Simulation summary

crystal, space group, theory, remark, result, expt.
dolomite CaMg(CO3)2, -, DFT (r2SCAN), -, density 2.88 g/cm³; cohesive energy 5.93 eV/atom, "density 2.87 g/cm³ (dolomite, specific gravity)"
In17Mo4S32, "Cmm2, #35", DFT (r2SCAN), the magnetic order is undecided, largest atomic moment 0.18 μB; magnetisation 0.01 T, -
Pb2B5O9I, "Pnn2, #34", hybrid DFT (HSE06), -, theoretical band gap 4.15 eV, -
BaLu2S4, Amm2, r2SCAN+rVV10, -, volume 26.8 Å³ per atom, "BaLu2S4 (Pnma): volume 24.44 Å³/atom (293 K, diffraction)"
Tc2OsC, "P-6m2, #187", DFT (r2SCAN), -, bulk modulus 382 GPa, -
Cs2KGaAs2, "Ibam, #72", rev-vdW-DF2, -, formation energy -0.53 eV per atom, -
UPdSn, "P6_3/mmc, #194", DFT (r2SCAN), -, density 12.26 g/cm³; energy above competing phases -68 meV/atom; cohesive energy 4.83 eV/atom; states at Fermi level 0.46 per eV per atom, -
Os2WMo2Cl15, "R32, #155", r2SCAN+U+rVV10, -, theoretical band gap 0.31 eV, -
Dy2Pd4PbBi, "P4/mmm, #123", DFT (r2SCAN), -, volume 20.2 Å³ per atom, -
MnRuO4, "I4_1md, #109", hybrid DFT (HSE06), -, volume 9.8 Å³ per atom, -
K3Cu8Se8, "P4/mmm, #123", r2SCAN+rVV10, -, density 5.05 g/cm³; energy above competing phases 11 meV/atom; cohesive energy 3.56 eV/atom; states at Fermi level 0.45 per eV per atom, -
NaBF4, "P6_222, #180", GW (G₀W₀@r2SCAN), -, theoretical band gap 13.73 eV, -
BaCaMgTe2Se, "Cmcm, #63", DFT (r2SCAN), -, theoretical band gap 1.93 eV, -
Na2AgSbBr6, "C2/m, #12", hybrid DFT (HSE06), -, theoretical band gap 3.16 eV, -
RbTaS3, "P6_3mc, #186", hybrid DFT (HSE06), -, theoretical band gap 0.96 eV, -
LiIn2PS2, "I-4m2, #119", r2SCAN+rVV10, -, density 3.92 g/cm³; energy above competing phases 13 meV/atom; cohesive energy 3.62 eV/atom, -
WRe2B, Pnma, DFT-PBE, -, density 18.33 g/cm³; energy above competing phases -21 meV/atom; cohesive energy 7.81 eV/atom; states at Fermi level 0.50 per eV per atom, -
(N3S4)(Br3), "P2_1/m, #11", r2SCAN+D4, -, volume 25.5 Å³ per atom, -
Y2Ir5B2, "R-3m, #166", DFT-PBE, -, formation energy -0.74 eV per atom, -
Cr3Si-type Nb3Rh, -, DFT-PBE, -, bulk modulus 203 GPa, -
CsCdBr3, "Pm-3m, #221", DFT-PBE, -, theoretical least direct gap 1.03 eV, CsCdBr3 (P63/mmc): optical gap 4.1 eV (experimental value quoted from earlier work)
Na3Mn2O2S2, "C2, #5", DFT (r2SCAN), -, largest atomic moment 3.59 μB; magnetisation 0.00 T; lead of parallel spins over the best other order -89 meV per magnetic atom, -
NaMgH2, "P4/mmm, #123", DFT (r2SCAN), -, formation energy -0.06 eV per atom, -
Be5Se3S2, "Cmc2_1, #36", DFT (r2SCAN), -, electronic permittivity by r2SCAN 5.37, -
Lu2CTe, R-3m, DFT-PBEsol, -, formation energy -0.90 eV per atom, -
MoP4, C2/c, DFT (r2SCAN), -, density 4.48 g/cm³; cohesive energy 4.23 eV/atom; states at Fermi level 0.06 per eV per atom, -
Al2CrS4, I222, DFT (r2SCAN), -, magnetic moment 0.57 μB per atom, -
KCuO, I4/mmm, r2SCAN+rVV10, -, formation energy -1.10 eV per atom, -
YMn4Ga2Ge2, "I4/mmm, #139", r2SCAN+rVV10, -, bulk modulus 91 GPa; shear modulus 68 GPa; Young's modulus 164 GPa, -
SrLaRh, "Pnma, #62", DFT-PBE, -, magnetic moment 0.00 μB per atom, -
Cd(VO)2(PO4)2, "P2_1/c, #14", r2SCAN+U, -, volume 11.8 Å³ per atom, volume 11.81 Å³/atom (diffraction)
K2O, "Pnma, #62", DFT (r2SCAN), -, magnetic moment 0.00 μB per atom, -